Simulation summary

BScN$_2$ (P$\bar{4}$m2) was studied in SCAN, where its formation energy from the elements equals -0.9 eV per atom. GaAlAsSb (R3m) was studied in DFT-PBE, where its stiffness matrix element C33 equals 112.3 GPa, its stiffness matrix element C44 equals 29.51 GPa, its VRH Poisson's ratio equals 0.243, its H$_V$ (empirical estimate) equals 5.100 GPa, its polycrystalline longitudinal elastic wave velocity v$_l$ equals 4.673 km s⁻¹ and its v$_t$ (polycrystal) equals 2.723 km s⁻¹. CrFePtPd (Pmm2) was studied in SevenNet-0 (machine-learned potential), where its formation energy from the elements equals -0.2 eV per atom. Within PET-OMat-S (machine-learned potential), TiBiAl2O6 (R3) is found to have a Hill shear modulus of 79.27 GPa, a VRH-averaged elastic modulus E of 204.4 GPa, a stiffness matrix element C11 of 315.3 GPa, a stiffness matrix element C12 of 144.8 GPa, a stiffness matrix element C13 of 81.20 GPa and a stiffness matrix element C33 of 242.3 GPa. Within DFT-PBEsol, a 2D form of ScSb$_3$Se$_2$Te$_4$ (+4.8% uniaxial strain in its plane, at right angles to a shortest lattice vector) (remark: doubtful) is found to have an electron affinity (EA) of 4.3 eV. Ge$_3$C (P3m1) was studied in PET-OMAD-S (machine-learned potential), where its Hill shear modulus equals 33.96 GPa, its VRH-averaged elastic modulus E equals 91.11 GPa, its stiffness matrix element C11 equals 145.7 GPa, its stiffness matrix element C12 equals 49.78 GPa, its stiffness matrix element C13 equals 73.19 GPa and its stiffness matrix element C33 equals 196.0 GPa. SnCs$_4$TeS$_3$ (Imm2) (Cm order with 33% unlike pairs) was studied in DFT-PBEsol, where its relative energy E$_{rel}$ (reference: R3m ordering) equals -3.718 meV per atom. FeMnV$_2$ (P4/mmm) was studied in vdW-DF-cx, where its formation energy from the elements equals -0.3 eV per atom. Within DFT-PBEsol, InScN$_2$ (C2/m) (-2.25% biaxial strain in the (001) plane, other dimensions held) is found to have a wavenumber of the lowest-lying optical phonon at the Brillouin zone centre (negative if imaginary) of 139.3 cm⁻¹. VTaC (P$\bar{3}$m1) was studied in SCAN, where its V/N equals 12 Å^3/atom. AlWN$_2$ (P3m1) was studied in PET-OMAD-S (machine-learned potential), where its stiffness matrix element C44 equals 73.92 GPa, its VRH Poisson's ratio equals 0.335, its polycrystalline longitudinal elastic wave velocity v$_l$ equals 6.470 km s⁻¹, its v$_t$ (polycrystal) equals 3.223 km s⁻¹ and its θ$_D$^el equals 483.8 K. Within DFT-PBEsol, AlGa$_3$P$_4$ (P3m1) (-2% uniaxial strain along [0001]) is found to have an orientationally averaged effective hole mass (harmonic average) of 0.273 m_e, an energy difference ΔE with respect to the unstrained lattice of 4.545 meV per atom and a uniaxial stress σ (positive in tension) of -3.504 GPa. Within DFT-PBE, Mn$_2$ZnO$_4$ (Imma) (-1% biaxial strain in the (001) plane) is found to have a V/N of 11 Å^3/atom. In experiments on unstrained Mn2ZnO4 (I41/amd), the volume is 10.80 Å³/atom (diffraction). Within rev-vdW-DF2, AlB$_2$N$_3$ (Cm) (+1.2% biaxial strain in the (001) plane) is found to have a largest Al–ligand distance in the first coordination shell of 1.990 Å and an out-of-plane strain ε$_⊥$ for the (001) orientation of -1.155 %. V$_3$Ba$_2$RbO$_{10}$ (P4/mmm) was studied in PBE+U, where its V/N equals 14 Å^3/atom. Within DFT-PBEsol, Zn$_2$Na$_2$CSe (P4mm) (+1.5% uniaxial strain along [110]) is found to have an electron band mass of 0.11 m_e.